| Formula | Space group | Case | Functional | Remark | Result | observed |
|---|---|---|---|---|---|---|
| NaHSeO4 | P21/c | +1.2% uniaxial strain along [001] | DFT (PBE) | - | strain energy Es 0.109 meV atom⁻¹; uniaxial stress (tension positive) 0.288 GPa | - |
| ScGeSbTe4 | Cmme | +1.6% biaxial strain in the (001) plane | DFT (PBE) | - | unit-cell parameter a 8.598 Å; cell length b 12.02 Å; unit-cell parameter c 8.493 Å; ρ 5.673 g cm⁻³; mean NN distance 2.993 Å; shortest Sc nearest-neighbour distance 2.984 Å | - |
| cubic TiO | - | - | DFT (LDA) | doubtful: it includes the strain energy of another functional's geometry | E − E(C2/m) 170.9 meV atom⁻¹ | - |
| monoclinic InGaO3 | No. 8 | uniaxial strain ε = -1% along [010] | DFT (PBE) | - | harmonic average of the effective mass of holes over crystal directions 1.942 m_e | - |
| trigonal ordered Sn0.5Ge0.5 | No. 156 | in the InSn lattice | DFT (PBEsol) | doubtful | DOS within ~0.2 eV of EF 0.598 states/eV per atom; mean magnitude of the group velocity on the Fermi surface 7.942 10⁵ m/s | - |
| tetragonal LaC2 | No. 139 | P = 6 GPa | DFT (PBE) | - | lowest ω_opt(Γ) (< 0 if imaginary) 302.8 1/cm | - |
| hexagonal WS3 | No. 191 | - | PBE+D3(BJ) | - | enthalpy of formation -0.12 eV/atom | - |
| nevskite (BiSe) | - | biaxially strained by +1% in the (0001) plane | PET-OMAD-S+D3(BJ) (machine-learned potential) | - | strain energy Es 0.645 meV atom⁻¹; mean in-plane stress (negative in compression) 0.371 GPa | - |
| hexagonal TiSiC2 | No. 186 | uniaxial strain ε = +0.8% along [0001] | DFT (PBEsol) | - | strain energy Es 0.308 meV atom⁻¹; uniaxial stress (tension positive) 1.436 GPa | - |
| trigonal NbSiC2 | No. 156 | - | PET-MAD-S 1.6 (machine-learned potential) | - | bulk elastic modulus 200 GPa | - |
| rhombohedral AuVO2 | No. 166 | uniaxial strain ε = +2.25% along [0001] | DFT (LDA) | - | DOS within ~0.2 eV of EF 0.475 states/eV per atom; mean magnitude of the group velocity on the Fermi surface 2.883 10⁵ m/s; spin polarization near the Fermi level 56.56 %; largest on-site spin moment 0.856 μB | - |
| Zr3Si3N8 | P-6 | +0.8% biaxial strain in the (0001) plane | DFT (PBE) | - | volume 14.0 Å^3/atom | - |
| CdI2 | - | 2D sheet, +2% in-plane biaxial strain | PW91 | - | electron band mass 0.52 m_e | - |
| HfSnSe4 | - | sheet, +1% uniaxial strain along a shortest lattice vector | optB86b-vdW | - | E_vac − EF 6.09 eV | - |
| NbN | Fm-3m | at 2.5 GPa | DFT (PBE) | - | volume 10.7 Å^3/atom | NbN (Fm-3m) at ambient pressure: volume = 10.50 Å³/atom (diffraction) |
| hexagonal ordered Si0.5Ge0.5 | No. 194 | - | MACE-MPA-0 (machine-learned potential) | - | modulus of rigidity (Hill average) 21.51 GPa; VRH-averaged elastic modulus E 59.01 GPa; E − E(Pmm2) 334.1 meV atom⁻¹ | - |